Calculated properties

At the r²SCAN level, Cs2Rh2NiS4 [Cmme] shows a calculated minimum vertical band gap of 0.359 eV.

According to TPSS, Li3SO4F [P-43m] has a calculated minimum vertical band gap of 7.360 eV.

As measured, MgTe (F-43m) at ambient pressure has a band gap of 3.5 eV (quoted in the Experimental column of Table 1). According to B3PW91, MgTe [F-43m] (at 4.5 GPa) has a calculated minimum vertical band gap of 4.150 eV.

At the PBEsol level, Sr2MgO2I2 [C2/m] ((001) biaxial strain, ε = +2%) shows a calculated minimum vertical band gap of 3.344 eV.

According to r2SCANh, calcium hexafluorotitanate (CaTiF6) [Fm-3m] ((001) biaxial strain, ε = -1%) has a calculated minimum vertical band gap of 6.588 eV.

According to N12-SX, lead zirconate (PbZrO3) [R-3] has a calculated minimum vertical band gap of 4.882 eV.

According to r²SCAN, RbLi3S2 [C2/m] (+1.5% biaxial strain in the (100) plane) has a calculated minimum vertical band gap of 3.709 eV.

According to rVV10, Ge2Sn3ZnO6 [P4mm] has a calculated minimum vertical band gap of 1.401 eV.